Calculated properties

With AM05, we obtain for Fe2Co2PtNi7 [Pmm2] (remark: doubtful: it includes the strain energy of another functional's geometry) a formation energy of -0.05 eV per atom. With PBEsol, we obtain for Ge₄S₃Se₅ [C2, no. 5] (remark: doubtful: it includes the strain energy of another functional's geometry) a formation energy of -0.25 eV per atom. With PBE, we obtain for TiNbN2 [P-6m2] a formation energy of -1.40 eV per atom. With PBE, we obtain for CaBe₂CS [P3m1, no. 156] a formation energy of -0.54 eV per atom. Calculations on a 2D sheet of Mo₄S₃Te₅ [Pm, no. 6] (1-layer-thick film) with MACE-MPA-0 (machine-learned potential) (remark: doubtful: it includes the strain energy of another functional's geometry) yield a formation energy of -0.39 eV per atom. Calculations on CdZnS₂ [P3m1, no. 156] with PBEsol+D3(BJ) yield a formation energy of -0.70 eV per atom. Calculations on a 2D sheet of MoSeTe [P2₁/m, no. 11] (1-layer-thick film) with PBE+D3(BJ) yield a formation energy of -0.34 eV per atom. Measurements on WS2 (C7, P63/mmc) find a formation enthalpy of -259.4 kJ/mol (298.15 K). With optB88-vdW, we obtain for 3R-WS2 [R3m] (remark: doubtful: it includes the strain energy of another functional's geometry) a formation energy of -1.03 eV per atom. Calculations on In4AlGaP6 [P1] with PBEsol yield a formation energy of -0.28 eV per atom. As measured, BaWO4 (I41/a) has a formation enthalpy of -402 kcal/mol (298 K). Calculations on tetragonal BaWO₄ with PBE yield a formation energy of -2.66 eV per atom. As measured, CdSe (P63mc) has a formation enthalpy of -32.6 kcal/mol (300 K). With PBE+D4, we obtain for zinc-blende CdSe [F-43m] a formation energy of -0.55 eV per atom. Calculations on a 2D sheet of Mo₃Se₂S₄ with PET-MAD-S 1.6 (machine-learned potential) yield a formation energy of -0.91 eV per atom. As measured, VPt2 (Immm) has a formation enthalpy of -111.6 kJ/mol (direct synthesis calorimetry at 1473 K). Calculations on MoPt2-type VPt2 [Immm] with PBE yield a formation energy of -0.54 eV per atom. With PBEsol, we obtain for Na₂CuTiS₄ [P6̄m2, no. 187] a formation energy of -0.76 eV per atom. With PBE+D3(BJ), we obtain for a 2D sheet of WSTe [Pm, no. 6] (1-layer-thick film) a formation energy of -0.26 eV per atom. In experiments on TiPd3 (P63/mmc), the formation enthalpy is -260 kJ/mol (powder, direct synthesis calorimetry). Calculations on L12 TiPd3 [Pm-3m] with PBEsol yield a formation energy of -0.67 eV per atom. With revTPSS, we obtain for Hf₂Pt₅NiSi₈ [Pm, no. 6] (remark: doubtful: it includes the strain energy of another functional's geometry) a formation energy of -0.53 eV per atom. Calculations on K₄Se₃S₃ [P1, no. 1] with PBE (remark: doubtful: it includes the strain energy of another functional's geometry) yield a formation energy of -0.77 eV per atom. Calculations on a 2D sheet of Sc₂SeTe₂ [R3̄m, no. 166] (1-layer-thick film) with LDA (remark: doubtful: it includes the strain energy of another functional's geometry) yield a formation energy of -1.31 eV per atom. Calculations on Bi2Sb2S3Te2Se [Cm] with PBE+D3(BJ) yield a formation energy of -0.28 eV per atom. With PET-OMat-S+D3(BJ) (machine-learned potential), we obtain for BiSbTe₃ [C2/m, no. 12] a formation energy of -0.17 eV per atom. Experimentally, YSn3 (Pm-3m) has a formation enthalpy of -0.5421 eV/atom (calorimetry). Calculations on AuCu3-type YSn₃ with r2SCAN yield a formation energy of -0.41 eV per atom. With MACE-MPA-0 (machine-learned potential), we obtain for AuGa [Pnma, no. 62] a formation energy of -0.24 eV per atom. Calculations on Al₃GaH₁₂ [R3̄m, no. 166] with PBE yield a formation energy of 0.06 eV per atom. Calculations on a 2D sheet of SnSiS₂Se₂ [Pm, no. 6] (1-layer-thick film) with revPBE+D3(BJ) (remark: doubtful: it includes the strain energy of another functional's geometry) yield a formation energy of -0.35 eV per atom. With PET-MAD-S 1.6+D3(BJ) (machine-learned potential), we obtain for a 2D sheet of HfPtS₄ [P2/m, no. 10] (1-layer-thick film) a formation energy of -1.03 eV per atom. Experiment gives NaBr (Fm-3m) a formation enthalpy of -86 kcal/mol (298 K). Calculations on rock-salt NaBr [Fm3̄m, no. 225] with AM05 yield a formation energy of -1.68 eV per atom. Calculations on CaIn₂Si₂ [P4mm, no. 99] with LDA (remark: doubtful: it includes the strain energy of another functional's geometry) yield a formation energy of 0.04 eV per atom. Measurements on GaP (zincblende, F-43m) find a formation enthalpy of -102.5 kJ/mol (300 K). Calculations on wurtzite GaP with revPBE (remark: doubtful: it includes the strain energy of another functional's geometry) yield a formation energy of -0.41 eV per atom. Calculations on Ni₆GeSi₅ [Pm, no. 6] with SevenNet-0 (machine-learned potential) yield a formation energy of -0.42 eV per atom. Calculations on In₄Ga₂PNAs₄ [C222, no. 21] with PBE yield a formation energy of -0.15 eV per atom. Calculations on Y4P3S [Pm-3m] with PBE yield a formation energy of -1.81 eV per atom.